{"formula": "rhombohedral V3MoO6", "sg": "R3", "case": "with the lattice vectors of Nb3MoO6", "xc": "r2SCAN+rVV10", "remark": "doubtful", "electronic DOS in a window of about ±0.2 eV centered on the Fermi energy [states/eV per atom]": 0.475, "degree of spin polarisation around E_F [%]": 72.19, "largest atomic spin magnetic moment [μB]": 1.877}
{"formula": "fcc copper", "case": "under 4 GPa", "xc": "DFT-LDA", "electronic DOS in a window of about ±0.2 eV centered on the Fermi energy [states/eV per atom]": 0.292, "⟨v_F⟩ [10⁵ m/s]": 11.06}
{"formula": "monoclinic InGaAl2O6", "sg": "Cm", "case": "ε_biax = -1.5% in the (010) plane", "xc": "PET-OMat-S (machine-learned potential)", "strain energy per atom [meV atom⁻¹]": 5.248, "avg. in-plane stress (+ = tension) [GPa]": -5.044}
{"formula": "tetragonal Hf2CN", "sg": "P4/mmm", "case": "with the lattice vectors of Ti2CN", "xc": "r2SCAN meta-GGA", "electronic DOS in a window of about ±0.2 eV centered on the Fermi energy [states/eV per atom]": 0.182, "⟨v_F⟩ [10⁵ m/s]": 10.24}
{"formula": "rhombohedral NiPt", "sg": "R-3m", "xc": "DFT-LDA", "net spin moment [μB per atom]": 0.45, "measured": "NiPt (disordered, Fm-3m): saturation moment per atom = 0.25 μB (disordered, vibrating sample magnetometer)"}
{"formula": "rhombohedral Cr3MnSi4", "sg": "R3", "case": "ε_biax = -0.8% in the (0001) plane", "xc": "DFT-LDA", "electronic DOS in a window of about ±0.2 eV centered on the Fermi energy [states/eV per atom]": 1.075, "degree of spin polarisation around E_F [%]": 3.74, "strain energy per atom [meV atom⁻¹]": 2.400, "avg. in-plane stress (+ = tension) [GPa]": -3.791}
{"formula": "orthorhombic HfGeTi2O8", "sg": "Pmm2", "case": "ε_biax = -2% in the (001) plane", "xc": "r2SCAN+rVV10", "remark": "doubtful", "cell length c [Å]": 11.87}
{"formula": "monoclinic K2TaNbO6", "sg": "Pm", "xc": "DFT (PBE)", "remark": "doubtful: it includes the strain energy of another functional's geometry", "heat of formation [eV atom⁻¹]": -2.62}
{"formula": "hexagonal AlNbC2", "sg": "P63mc", "xc": "DFT (PBE)", "Debye characteristic temperature from elastic data [K]": 531.8}
{"formula": "orthorhombic Rb2Co3S4", "sg": "Fmmm", "xc": "r2SCAN meta-GGA", "V/N [Å³/atom]": 22.0}
{"formula": "hexagonal Mg2AsTe2", "sg": "P63/mmc", "case": "under 1.5 GPa", "xc": "DFT (PBEsol)", "(V − V_0)/V_0 [%]": -3.715}
{"formula": "monoclinic W2MoGeSi5", "sg": "Cm", "case": "under uniaxial strain of -1% in the [010] direction", "xc": "DFT (PBE)", "remark": "doubtful", "electronic DOS in a window of about ±0.2 eV centered on the Fermi energy [states/eV per atom]": 0.106}
{"formula": "FeCo3", "sg": "P4/mmm", "case": "-1% biaxial strain in the (001) plane", "xc": "DFT (PBEsol)", "a-axis length [Å]": 2.434, "cell length c [Å]": 7.108, "crystal density [g/cm^3]": 9.170, "nearest-neighbor distance averaged over all atoms [Å]": 2.434, "minimum distance from Co to its nearest neighbors [Å]": 2.434, "first-shell Co bond distance (max.) [Å]": 2.507}
{"formula": "hexagonal VWSe4", "sg": "P-6m2", "xc": "DFT (PBE)", "electronic DOS in a window of about ±0.2 eV centered on the Fermi energy [states/eV per atom]": 0.216, "degree of spin polarisation around E_F [%]": -31.43, "largest atomic spin magnetic moment [μB]": 1.158}
{"formula": "BN", "sg": "F-43m", "xc": "PET-OMAD-S (machine-learned potential)", "bulk modulus [GPa]": 364, "measured": "bulk modulus = 369 GPa (cubic)"}
{"formula": "Ga2AlPAs2", "sg": "P3m1", "case": "+1% biaxial strain in the (0001) plane, other dimensions held", "xc": "DFT (PBE)", "remark": "without LO-TO splitting", "highest Γ-point phonon frequency [cm-1]": 408}
{"formula": "hexagonal molybdenum sulfide selenide", "sg": "P-6m2", "xc": "optB86b-vdW", "theoretical bandgap [eV]": 0.41, "measured": "MoSeS (P3m1): band gap = 1.96 eV (film, 1 layer, 13 K, scanning tunnelling spectroscopy)"}
{"formula": "CsCu2Cl3", "sg": "Cmcm", "xc": "revTPSS", "theoretical bandgap [eV]": 2.11, "measured": "CsCu2Cl3 (Cmcm): optical gap = 4.33 eV (film, 90 K, optical absorption)"}
{"formula": "orthorhombic ScB6N7", "sg": "Fmm2", "case": "with the lattice vectors of AlB6N7", "xc": "DFT-LDA", "theoretical bandgap [eV]": 1.62}
{"formula": "4H-CdI2", "sg": "P63mc", "xc": "PBE+D3(BJ)", "heat of formation [eV atom⁻¹]": -0.86, "measured": "CdI2 (phase not stated): formation enthalpy = -48.4 kcal/mol (298 K)"}
{"formula": "tetragonal Ga4P3As", "sg": "P-4m2", "case": "ε_biax = -0.8% in the (001) plane", "xc": "DFT-LDA", "V/N [Å³/atom]": 20.0}
{"formula": "cubic Fe4C", "sg": "Pm-3m", "case": "with the lattice vectors of Fe4N", "xc": "DFT-LDA", "remark": "doubtful", "net spin moment [μB per atom]": 0.97}
{"formula": "tetragonal In2TeS", "sg": "P4/mmm", "xc": "DFT (PBEsol)", "a-axis length [Å]": 4.185, "cell length c [Å]": 5.889, "crystal density [g/cm^3]": 6.267, "nearest-neighbor distance averaged over all atoms [Å]": 2.945}
{"formula": "trigonal CdHgSSe", "sg": "P3m1", "case": "under uniaxial strain of +1.6% in the [0001] direction", "xc": "DFT-LDA", "remark": "without LO-TO splitting", "highest Γ-point phonon frequency [cm-1]": 264}